KNaZn2P2 (space group P-3m1)
functional: GGA-PBEsol
calculated lowest direct band-gap energy E_dir: 1.042 eV

zinc aluminate spinel (space group Fd-3m), -1.5% uniaxial strain along [110]
functional: TPSSh
calculated lowest direct band-gap energy E_dir: 5.187 eV

Sn2TiO6 (space group P-31m)
functional: DD-RSH-CAM
calculated lowest direct band-gap energy E_dir: 5.454 eV

MgZnO2 (space group Cmmm), +0.5% biaxial strain in the (001) plane
functional: rMGGAC
calculated lowest direct band-gap energy E_dir: 2.711 eV
measured: MgZnO2 (alloy, P63mc): band gap = 4.5 eV (film)